{"compound": "Mg3Zn3S5Se", "space_group": "P3m1, No. 156", "system": "Hg dopant on a Zn site (Hg_Zn) (site 3 of 3), 1/9 substitution", "method": "hybrid DFT (HSE06)", "calculated largest energy gap near the Fermi level [eV]": 2.548, "calculated ε(lowest unoccupied) − ε(highest occupied) [eV]": 2.548}
{"compound": "LaPd2Sb2 (100) surface", "space_group": "P4/nmm, No. 129", "system": "4.6 Å thick", "method": "DFT (PBEsol)", "calculated VBM–CBM gap [eV]": 0.00, "observed": "bulk LaPd2Sb2 (P4/nmm): band gap = 0 eV (a metal, no gap)"}
{"compound": "SnGeSi2O8", "space_group": "Pmmm", "method": "rigid-ion Morse (force field)", "remark": "doubtful: the cell and its end members may not have kept one structure", "mixing energy relative to GeSiO4 and SnSiO4 in the Pmmm structure [meV atom⁻¹]": 1.122}
{"compound": "Cs2CuNbSe4", "space_group": "Fddd, No. 70", "system": "Zn dopant on a Cu site (Zn_Cu), 16.7% Zn doping", "method": "DFT (PBE)", "remark": "doubtful", "total spin magnetic moment of the cell [μ_B]": 0.000, "largest atomic spin magnetic moment [μ_B]": 0.000}
{"compound": "4H-zinc(II) sulfide", "space_group": "P63mc, No. 186", "system": "In dopant on a Zn site (In_Zn) (site 2 of 2), 25% In doping", "method": "DFT (PBEsol)", "remark": "doubtful: the moment doesn't fit the electron count, so bands are partly filled on this k-mesh", "total spin magnetic moment of the cell [μ_B]": 0.631, "largest atomic spin magnetic moment [μ_B]": 0.111}
{"compound": "LiAlS2", "space_group": "R3m", "method": "HSE06@PBE", "calculated largest energy gap near the Fermi level [eV]": 2.680, "calculated ε(lowest unoccupied) − ε(highest occupied) [eV]": 2.680}
{"compound": "MgZn4S3Se2", "space_group": "R3m, No. 160", "method": "PET-OMat-S+D3(BJ) (machine-learned potential)", "bulk modulus K [GPa]": 66}
{"compound": "A15 V3Sn", "system": "Pb dopant on a Sn site (Pb_Sn), 12.5% Pb doping", "method": "DFT (r2SCAN)", "remark": "doubtful", "density of electronic states g(E) within roughly 0.4 eV on either side of the Fermi level [states/eV per atom]": 1.075}
{"compound": "Ga2NP", "space_group": "P3m1", "system": "C substituting for P, 1 in 9", "method": "DFT-LDA", "density of electronic states g(E) within roughly 0.4 eV on either side of the Fermi level [states/eV per atom]": 0.101}
{"compound": "ordered W0.375Mo0.625N", "space_group": "Cm, No. 8", "system": "vanadium dopant on a W site (site 1 of 3), 1/6 substitution", "method": "DFT (PBE)", "length of lattice vector a [Å]": 9.956, "b lattice parameter [Å]": 5.725, "c [Å]": 5.664, "⟨d⟩ from the doped site to its 6 NNs [Å]": 2.140, "change in cell volume per atom [%]": -0.885}
{"compound": "alpha-SnSe", "space_group": "Pnma", "system": "sheet, 1 layer", "method": "DFT-LDA", "ionisation energy [eV]": 4.57, "observed": "SnSe (orthorhombic (GeS-type, Pnma)): ionisation energy = 4.92 eV ((100) face, XPS secondary cut-off)"}
{"compound": "CoRuAl2", "space_group": "Fm-3m, No. 225", "system": "neutral Al-on-Co antisite defect (Al_Co), 32-atom simulation cell, with respect to the elemental phases", "method": "DFT (PBE)", "formation enthalpy [eV]": 0.66}
{"compound": "B1 hafnium mononitride", "system": "neutral C interstitial defect (C_i), 32-site supercell", "method": "DFT (PBEsol)", "largest atomic shift in the host crystal [Å]": 1.397}
{"compound": "Hf6O", "space_group": "P-31c, No. 163", "system": "C dopant on an O site (C_O), 1/6 substitution", "method": "DFT (r2SCAN)", "remark": "doubtful", "energy of substitution [eV]": 3.86}
{"compound": "FeNiB", "space_group": "Fmmm", "system": "(110) surface, 5.3 Å film", "method": "MACE-MPA-0 (machine-learned potential)", "surface energy σ [J/m^2]": 2.59}
{"compound": "In5NP3As", "space_group": "Imm2", "system": "(010) surface, 6.1 Å film", "method": "DFT (r2SCAN)", "E_vac − E_CBM [eV]": 4.66}
{"compound": "WMo3N4", "space_group": "P3m1", "method": "optB88-vdW", "density of electronic states g(E) within roughly 0.4 eV on either side of the Fermi level [states/eV per atom]": 0.382}
{"compound": "potassium iodide (KI)", "space_group": "Immm, No. 71", "system": "S dopant on an I site (S_I), -2.25% biaxial strain in the (110) plane, 1/16 doping", "method": "DFT (PBEsol)", "energy of substitution [eV]": 2.82}
{"compound": "orthorhombic MgGeN2", "space_group": "Pna21", "system": "(100) surface, 13.9 Å film", "method": "LAK", "calculated smallest valence-to-conduction band gap at the same k-point [eV]": 1.797, "observed": "MgGeN2 (Pna21): band gap = 4.28 eV (film, optical transmittance)"}
{"compound": "MoSSe", "space_group": "Cm, No. 8", "system": "sheet, 2 layers thick", "method": "DFT-LDA", "remark": "doubtful", "ionisation energy [eV]": 5.48}
{"compound": "Ge3Si3N8", "space_group": "R-3m", "system": "neutral Ge-on-Si antisite (4-fold site), 28-atom cell", "method": "PBE0@PBE", "calculated largest energy gap near the Fermi level [eV]": 3.705, "calculated ε(lowest unoccupied) − ε(highest occupied) [eV]": 3.705}
{"compound": "ottemannite Sn2S3", "space_group": "Pnma", "method": "DFT (PBEsol)", "atomic volume [Å³ per atom]": 22.9, "observed": "volume = 23.34 Å³/atom (diffraction)"}
{"compound": "Ga3V3N8", "space_group": "P-6, No. 174", "system": "O dopant on a N site (O_N) (next to 3 V), 1/16 substitution", "method": "DFT (PBE)", "remark": "doubtful: it includes the strain energy of another functional's geometry", "energy of substitution [eV]": -2.09}
{"compound": "ZrVC2 (11-20) surface", "space_group": "R-3m, No. 166", "system": "6.2 Å thick", "method": "DFT (r2SCAN)", "calculated VBM–CBM gap [eV]": 0.00}